## Ba2CaCl6 (P-62m)
hybrid DFT (HSE06) results
mean atomic volume: 26.9 A^3/atom

## W2Ti2S7Se (P3m1), +1.5% isotropic strain within the (0001) plane
r2SCAN+D3(BJ) results
mean atomic volume: 19.3 A^3/atom

## 2H-tungsten diselenide
GFN1-xTB (tight binding) results
mean atomic volume: 18.9 A^3/atom
measured: volume = 20.26 Å³/atom (diffraction)

## Li3Sb (Immm)
DFT-PBEsol results
mean atomic volume: 17.1 A^3/atom
measured: Li3Sb (Fm-3m): volume = 17.64 Å³/atom (diffraction)

## TaMo2SiC4 (P3m1)
LAK results
mean atomic volume: 12.6 A^3/atom

## Ir4As4Te3Se (R3)
DFT-PBEsol results
mean atomic volume: 19.1 A^3/atom

## CaPdAl6 (P4/mmm)
GAM results
remark: doubtful: it relaxed to a cell whose proportions differ from the given one's by over 8%
mean atomic volume: 18.3 A^3/atom

## Na2TeBr4I2 (C2/m)
DFT (r2SCAN) results
mean atomic volume: 34.8 A^3/atom

## CaSc2ZrO6 (R3), at 5 GPa
r2SCAN+D3(BJ) results
mean atomic volume: 12.0 A^3/atom

## PbN3Cl (P2_1/m), ε_[001] = +2.4%, uniaxial
DFT (r2SCAN) results
mean atomic volume: 17.3 A^3/atom

## VZrTa2Ge2 (I4mm)
r2SCAN+SOC results
mean atomic volume: 17.5 A^3/atom

## zincite (zinc oxide), +2.4% isotropic strain within the (10-10) plane
rigid-ion Morse (force field) results
mean atomic volume: 11.8 A^3/atom
measured: unstrained ZnO (P63mc): volume = 11.80 Å³/atom (diffraction)

## MgZnS2 (I-42d), +1% uniaxial strain along [110]
DFT (r2SCAN) results
mean atomic volume: 21.2 A^3/atom

## 2H-tungsten disulfide (P6_3/mmc)
DFT (LDA) results
mean atomic volume: 17.1 A^3/atom
measured: volume = 17.68 Å³/atom (diffraction)

## iron palladium (I4_1/amd), -0.5% isotropic strain within the (001) plane
OFR2 results
mean atomic volume: 13.3 A^3/atom

## LiFeHf2O6 (R3)
hybrid DFT (HSE06) results
mean atomic volume: 11.4 A^3/atom

## BaIrSiO6 (P312), ε_[11-20] = +1%, uniaxial
SevenNet-l3i5 (machine-learned potential) results
mean atomic volume: 14.2 A^3/atom

## TaAuAl (I4mm)
DFT (r2SCAN) results
mean atomic volume: 16.5 A^3/atom

## Ti4C2SnP (P-6m2)
PET-OMAD-S (machine-learned potential) results
mean atomic volume: 13.4 A^3/atom

## Au2CdSiTe4 (I-42m)
OFR2 results
mean atomic volume: 30.2 A^3/atom

## NaBi2TaO6 (R3)
DFT-PBEsol results
mean atomic volume: 14.2 A^3/atom

## Ni2In (Fd-3m)
optB88-vdW results
mean atomic volume: 14.2 A^3/atom
measured: Ni2In (P63/mmc): volume = 12.97 Å³/atom (diffraction)

## Ba2Zn2AsSbF2 (P4mm), ε_[100] = -0.5%, uniaxial
PET-MAD-S 1.6 (machine-learned potential) results
mean atomic volume: 22.7 A^3/atom

## MgZnTe2 (Pmc2_1), +2.4% isotropic strain within the (100) plane
DFT (r2SCAN) results
mean atomic volume: 32.1 A^3/atom

## ScSe (P-6m2)
DFT-PBEsol results
mean atomic volume: 19.9 A^3/atom
measured: ScSe (Fm-3m): volume = 20.09 Å³/atom (diffraction)

## Ir3PtGa4 (P4/mmm)
DFT (r2SCAN) results
mean atomic volume: 14.1 A^3/atom

## MgCd2S2Te (P3m1)
SevenNet-l3i5 (machine-learned potential) results
mean atomic volume: 28.3 A^3/atom

## Ru2Rh (R32)
optB88-vdW results
mean atomic volume: 13.8 A^3/atom

## zincblende magnesium sulfide
SOGGA11 results
mean atomic volume: 23.6 A^3/atom
measured: MgS (Fm-3m): volume = 17.61 Å³/atom (diffraction)

## scheelite-type YVO4 (I41/a)
SOGGA results
mean atomic volume: 11.6 A^3/atom
measured: YVO4 (I41/amd): volume = 13.28 Å³/atom (diffraction)

## YNi2Ga4 (I4/mmm)
DFT (r2SCAN) results
mean atomic volume: 15.2 A^3/atom

## NaMgTlF4 (I4mm)
DFT (LDA) results
mean atomic volume: 13.8 A^3/atom